| compound | symmetry | system | method | remark | result | experimental value |
|---|---|---|---|---|---|---|
| MoSe$_{2}$ containing 10^17.6 Nb atoms/cm³, grown at 1100 °C and anion richness 0.6 (0 = anion-poor, 1 = anion-rich) | - | - | VASP (PBEsol) | - | log10 of the holes per cm³ 17.42; acceptor level 0.0840 eV; log10 of the solubility per cm³ 21.17; supersaturation -1.55 eV | - |
| (0001)-oriented Pd$_{4}$Pb$_{5}$ surface | R3m | - | r2SCAN+rVV10 | - | surface energy 0.7 J/m² | - |
| TaNbC$_{2}$ | I4$_{1}$/amd | H interstitial defect ($\mathrm{H_{i}}$) | r²SCAN | - | binding energy of one added H atom -1.80 eV; volume that one added H atom takes up 3.8 Å³; change of the cell's net moment with one H atom added 0.00 μB | - |
| ZrO$_{2}$ (zirconia) | P4$_{2}$/nmc | - | r²SCAN | - | density 6.04 g/cm³; energy above competing phases 27 meV/atom; cohesive energy 7.51 eV/atom | density = 6.1 g/cm³ (tetragonal, theoretical density); ZrO2 (phase not stated): cohesive energy = 7.7 eV per atom (heat of atomization, solid oxide) |
| MnBrCl | P3m1 | - | HSE06+D3 | - | calculated band gap 4.7 eV | - |
| ZnCdSe2 on GaIn3As4 at +0% strain, anion first | - | - | GGA-PBEsol | - | size of the barrier's strain 2.10 % | - |
| NdIrGe$_{3}$H | Cm | - | r²SCAN | 4f levels left out | calculated band gap 0.0 eV | - |
| Ca$_{4}$B$_{6}$O$_{13}$ | I$\bar{4}$3m | - | r²SCAN | - | formation energy -2.9 eV per atom | - |
| C15 LaRu2 | Fd-3m | - | GGA-PBEsol | - | calculated band gap 0.0 eV | band gap = 0 eV (a metal, no gap) |
| Na$_{4}$ZnBeO$_{4}$ | I222 | - | r²SCAN | - | net magnetic moment 0.0 μB per atom | - |
| GaSb containing 10^20.15 Zn atoms/cm³, grown at 700 °C and anion richness 1 (0 = anion-poor, 1 = anion-rich) | - | - | VASP (PBEsol) | - | log10 of the holes per cm³ 20.15; acceptor level 0.0105 eV; supersaturation -0.513 eV | - |
| LaOBr | P4/nmm | - | r²SCAN | - | volume 22 Å³ per atom | volume = 21.07 Å³/atom (diffraction) |
| Cd$_{2}$V$_{2}$O$_{7}$ (cadmium pyrovanadate) | Fd$\bar{3}$m | - | r2SCAN+rVV10 | - | density 6.01 g/cm³; energy above competing phases 81 meV/atom; cohesive energy 5.07 eV/atom | - |
| Pb$_{2}$IBr$_{5}$ | Pc | - | r2SCAN+rVV10 | - | formation energy -0.8 eV per atom | - |
| (211)-oriented CsCl-type IrAl surface | - | - | r2SCAN+rVV10 | - | work function 4.7 eV | - |
| K2Zn3S4 | Ibam | P on S's site | r2SCAN, against HSE06's band edges | - | defect's donor level, below the conduction-band bottom 2.51 eV; dopant's acceptor level above the valence-band top 1.48 eV; defect's deepest level, from the nearer band edge 1.48 eV | - |